revPBE gives sulvanite VCu3S4 (P-43m) (remark: without LO-TO splitting) a highest zone-center phonon of 431 cm⁻¹.
vdW-DF2 predicts that In3CuK2Se6 (C2/c) has a lattice constant a of 11.958 Å, a lattice constant b of 11.966 Å, a lattice constant c of 21.889 Å and a cell angle β of 97.79 degrees.
revPBE gives C49 ZrSi2 an isotropic shear modulus of 92.5 GPa, an isotropic Young's modulus of 221 GPa, an isotropic Poisson's ratio of 0.197, an elastic constant C11 of 228 GPa, an elastic constant C12 of 73.5 GPa and an elastic constant C13 of 84.3 GPa. Experiment gives it a Young's modulus of 234.8 GPa (ceramic, 293 K, hot pressed, grain size 20-30 um) and a Poisson's ratio of 0.22.
an optimally tuned hybrid with spin-orbit coupling predicts that In3Ru (P42/mnm) (geometry: r2SCAN) has a computed band gap of 0.39 eV.
r²SCAN+D3 gives SbF3 (Ama2) a lattice constant a of 7.203 Å, a lattice constant b of 7.342 Å and a lattice constant c of 4.804 Å. Experimentally, it has a = 7.26, b = 7.46, c = 4.95 Å (diffraction, on the paper's own axes).
vdW-DF2 gives LaPO4 (P21/c) a lattice constant a of 6.673 Å, a lattice constant b of 7.224 Å, a lattice constant c of 8.462 Å and a cell angle β of 126.46 degrees. Measurements on it find a = 6.839, b = 7.075, c = 6.508 Å (monazite, P21/n setting, powder XRD, on the paper's own axes).
vdW-DF2 gives Ba (Im-3m) a lattice constant a of 5.046 Å. In experiments on Ba (Im-3m), a = 5.019 Å (cubic).
AM05 gives wurtzite GaN a bulk modulus of 186 GPa. In the lab, it shows a bulk modulus of 195 GPa (wurtzite).